Simulation summary

Formula, Space group, Case, Method, Remark, Result, experiment
tetragonal Fe2B, "I4/mcm, #140", -, DFT-PBEsol, -, "near-Fermi-level density of states (DOS, window half-width ≈ 0.2 eV) 0.832 states/eV per atom; spin polarisation near the Fermi level -10.07 %; largest on-site spin moment 1.655 μ_B", "ordered moment 1.9 μB (tetragonal CuAl2-type, for Fe)"
rhombohedral NiHgAl4, "R-3m, #166", -, DFT (LDA), -, "near-Fermi-level density of states (DOS, window half-width ≈ 0.2 eV) 0.315 states/eV per atom", -
CoNi2Si6, I4/mmm, "(100) surface, 3.8 Å film", DFT-PBE, -, "near-Fermi-level density of states (DOS, window half-width ≈ 0.2 eV) 0.444 states/eV per atom", -
TiMo2S4, C2/m, "(010) surface, 6.3 Å film", DFT (LDA), -, "near-Fermi-level density of states (DOS, window half-width ≈ 0.2 eV) 0.840 states/eV per atom", -
2H-NbS2, P63/mmc, "sheet, 1 layer", rSCAN, -, "near-Fermi-level density of states (DOS, window half-width ≈ 0.2 eV) 0.854 states/eV per atom", -
WMoGe2Si2, Cmmm, "(010) surface, 12.1 Å film", DFT-PBE, -, "near-Fermi-level density of states (DOS, window half-width ≈ 0.2 eV) 0.431 states/eV per atom", -
monoclinic WMoSi4, "C2/m, #12", "(100) face, 7.8 Å thick film", revPBE, -, "near-Fermi-level density of states (DOS, window half-width ≈ 0.2 eV) 0.492 states/eV per atom", -
ZrS, P4/nmm, "(110) surface, 10.2 Å film", RPBE, -, "near-Fermi-level density of states (DOS, window half-width ≈ 0.2 eV) 0.589 states/eV per atom", -
orthorhombic Pt3Cu, "Pmmm, #47", "(110) face, 6.8 Å thick film", DFT-PBE, -, "near-Fermi-level density of states (DOS, window half-width ≈ 0.2 eV) 1.620 states/eV per atom", -
rhombohedral NaSnS2, "R-3m, #166", -, DFT-PBE, -, "near-Fermi-level density of states (DOS, window half-width ≈ 0.2 eV) 0.528 states/eV per atom; average electron speed at the Fermi level 3.544 10⁵ m/s", -
tetragonal Ni2Au3Al3, "P4mm, #99", "(110) face, 11.5 Å thick film", DFT-PBE, -, "near-Fermi-level density of states (DOS, window half-width ≈ 0.2 eV) 0.443 states/eV per atom", -
monoclinic NiAl3, "C2/m, #12", "(010) face, 8.3 Å thick film", DFT-PBEsol, -, "near-Fermi-level density of states (DOS, window half-width ≈ 0.2 eV) 0.408 states/eV per atom", -
CeTe, -, "(110)-oriented film, approximately 8 Å thick, with Bi on the outermost Ce sites", DFT (LDA), doubtful, "near-Fermi-level density of states (DOS, window half-width ≈ 0.2 eV) 1.244 states/eV per atom; spin polarisation near the Fermi level 56.31 %", -
rhombohedral CoPd, "R-3m, #166", -, WC, -, "near-Fermi-level density of states (DOS, window half-width ≈ 0.2 eV) 1.171 states/eV per atom; average electron speed at the Fermi level 3.356 10⁵ m/s; spin polarisation near the Fermi level -75.42 %; largest on-site spin moment 1.962 μ_B", "CoPd (alloy, Fm-3m): ordered moment 2 μB (for Co, neutron diffuse scattering)"
orthorhombic WMo2, "Fmmm, #69", "(001) face, 13.3 Å thick film", DFT-PBE, -, "near-Fermi-level density of states (DOS, window half-width ≈ 0.2 eV) 0.765 states/eV per atom", -
trigonal TaNb2C3, "P-3m1, #164", -, DFT-PBEsol, -, "near-Fermi-level density of states (DOS, window half-width ≈ 0.2 eV) 0.331 states/eV per atom; Voigt–Reuss–Hill shear modulus 223.9 GPa; Young's modulus E in the Hill approximation 546.7 GPa; elastic modulus C11 611.9 GPa; elastic modulus C12 163.6 GPa; elastic modulus C13 204.7 GPa", -